Compound & Space group & Functional & K$_0$ [GPa] & observed \\
\hline
Ca4NiO6 & R-3c & r2SCAN & 125 & - \\
Li$_{12}$HgCd$_5$S$_{12}$ & Cmm2, No. 35 & r2SCAN+rVV10 & 50 & - \\
KLiC2 & Pmmn & r2SCAN & 32 & - \\
Mo5SiB2 & I4/mcm & r2SCAN & 285 & bulk modulus 277 GPa (single crystal, isotropic average of single-crystal elastic constants) \\
Cu$_{24}$Al$_7$Sn & Imm2, No. 44 & r2SCAN & 149 & - \\
LiAlTe2 & P-4m2 & r2SCAN+rVV10 & 34 & - \\
scandium sesquiselenide & R-3m, No. 166 & r2SCAN+rVV10 & 37 & - \\
Hf$_2$N$_2$Te & P6$_3$/mmc, No. 194 & r2SCAN & 151 & - \\
IrSiSe & P21/c & r2SCAN & 161 & - \\
PbNd4Te3 & No. 139 & r2SCAN+rVV10 & 61 & - \\
orthorhombic CsMgH$_3$ & - & r2SCAN+rVV10 & 23 & - \\
V$_3$Ga$_2$N$_2$ & P-6m2, No. 187 & r2SCAN & 154 & - \\
CsBaSr2Mg7Al9N16 & P1 & r2SCAN & 129 & - \\
Y$_2$Ir$_5$B$_2$ & R-3m, No. 166 & r2SCAN & 231 & - \\
LiGeB$_6$ & Cmce, No. 64 & PBEsol & 160 & - \\
Sc$_{12}$Hf$_{11}$WN$_{24}$ & P-3m1, No. 164 & r2SCAN & 247 & - \\
LaCoGa & P4/nmm, No. 129 & r2SCAN & 58 & - \\
CaNiFeO(PO$_4$)$_2$ & Pnma, No. 62 & r2SCAN+U & 101 & - \\
MgHfF$_6$ & Fm-3m, No. 225 & r2SCAN & 83 & - \\
Ba$_2$Ca(O$_2$)$_3$ & C2/c, No. 15 & r2SCAN & 83 & - \\
TiNi6Pt4ZnAl8 & I-4 & r2SCAN & 185 & - \\
LiReO3 & P2/c & r2SCAN & 146 & - \\
Y$_6$WMo$_5$O$_{18}$ & P2$_1$, No. 4 & r2SCAN+U & 186 & - \\
Ce$_2$Lu$_2$O$_7$ & Fd-3m, No. 227 & r2SCAN & 175 & - \\
PbNdMgTaO$_6$ & R3, No. 146 & r2SCAN & 123 & - \\
SrLaAlTiO$_6$ & P4mm, No. 99 & r2SCAN & 196 & - \\
MgIn$_4$ON$_4$ & Cmc2$_1$, No. 36 & r2SCAN+rVV10 & 136 & - \\
GaSiTe & P-3m1 & r2SCAN+D4 & 32 & - \\
SrPt$_4$P$_6$ & P2$_1$/c, No. 14 & r2SCAN & 146 & - \\
FeCrTeO6 & P42nm & r2SCAN+U & 212 & - \\
BaSc$_8$As$_5$Se$_5$ & P2/m, No. 10 & r2SCAN & 66 & - \\
BaLa$_2$O$_4$ & Fd-3m, No. 227 & r2SCAN+rVV10 & 95 & - \\